DFT results

LDA (VWN) gives orthorhombic sodium indium iodide (NaIn₂I₃) in Immm a calculated Eg^dir of 1.856 eV. TM predicts that rhombohedral yttrium scandium aluminum nitride (YSc₂AlN₄) in R3m has a calculated Eg^dir of 1.375 eV. DD-RSH-CAM+SOC predicts that tetragonal LaAgOSe in P4/nmm (uniaxial strain ε = -2% along [001]) has a calculated Eg^dir of 2.471 eV. HSE gives rhombohedral thallium lanthanum telluride (TlLaTe₂) in R3m (using the KLaTe₂ cell parameters) a calculated Eg^dir of 2.532 eV. M05 gives Cd3ZnSe3Te in P3m1 a calculated Eg^dir of 2.409 eV. In experiments on unstrained InP (zincblende, F-43m), the band gap is 1.34 eV (300 K, direct). HSEsol gives zinc-blende indium phosphide (strained +3.6% in shear between [001] and [110]) a calculated Eg^dir of 1.311 eV, an E_strain of 4.918 meV atom⁻¹ and a τ_shear of 1.747 GPa. r2SCAN+rVV10 predicts that BiSF in P63mc has a calculated Eg^dir of 2.221 eV. HSE gives tetragonal B₃N₂As in I4̄m2 (pressurized to 2.5 GPa) a calculated Eg^dir of 1.978 eV. DD-r2SCANH predicts that tetragonal Ga₇NP₆ in I4̄m2 has a calculated Eg^dir of 1.739 eV. RS-DDH+SOC gives orthorhombic Ti₃N₂O₃ in Cmcm a calculated Eg^dir of 2.728 eV. HSE predicts that triclinic Cu₄Zn₂Sn₂Se₇S in P1 (pressurized to 4.5 GPa) has a calculated Eg^dir of 0.911 eV. GGA-PBEsol gives rhombohedral MgCd₄S₂Se₃ in R3m (uniaxial strain ε = -3% along [0001]) a calculated Eg^dir of 0.874 eV. HSEsol+SOC gives monoclinic francium cesium potassium chloride (Fr₂CsK₃Cl₆) in C2/m (using the Fr₂CsK₃Br₆ cell parameters) a calculated Eg^dir of 5.432 eV. r²SCAN gives Zn2SnSiN4 in I-4 (+2% biaxial strain in the (001) plane, other dimensions held) a calculated Eg^dir of 1.807 eV. HSE gives CoPS4 in C2/m a calculated Eg^dir of 1.637 eV. HISS predicts that KIrS2 in R3m has a calculated Eg^dir of 3.066 eV. HISS predicts that rhombohedral In₃Al₂Sb₃As₂ in R3m (pressurized to 1.5 GPa) (remark: doubtful) has a calculated Eg^dir of 0.477 eV. HSE predicts that rhombohedral TeSO₆ in R3̄ (using the TeSeO₆ cell parameters) has a calculated Eg^dir of 2.252 eV. HSE predicts that YNaSTe in R3m (on the lattice of YInSTe) has a calculated Eg^dir of 2.337 eV. HSE predicts that orthorhombic magnesium selenide (MgSe₂) in Pnnm has a calculated Eg^dir of 2.254 eV. Measurements on unstrained C (diamond, Fd-3m) find a smallest direct gap of 7.3 eV. HSE gives cubic diamond (carbon) (uniaxial strain ε = +2.4% along [111]) a calculated Eg^dir of 6.369 eV. r2SCAN+D4 gives rhombohedral MgS (magnesium sulfide) in R3m a calculated Eg^dir of 4.195 eV. In experiments on NaAsS2 (P21/c), the band gap is 2.23 eV. HSE predicts that NaAsS2 in R-3m has a calculated Eg^dir of 2.312 eV. evGW0@r2SCAN gives triclinic Sc₂Si₄O₁₁ in P1̄ (using the Al₂Si₄O₁₁ cell parameters) a calculated Eg^dir of 7.806 eV.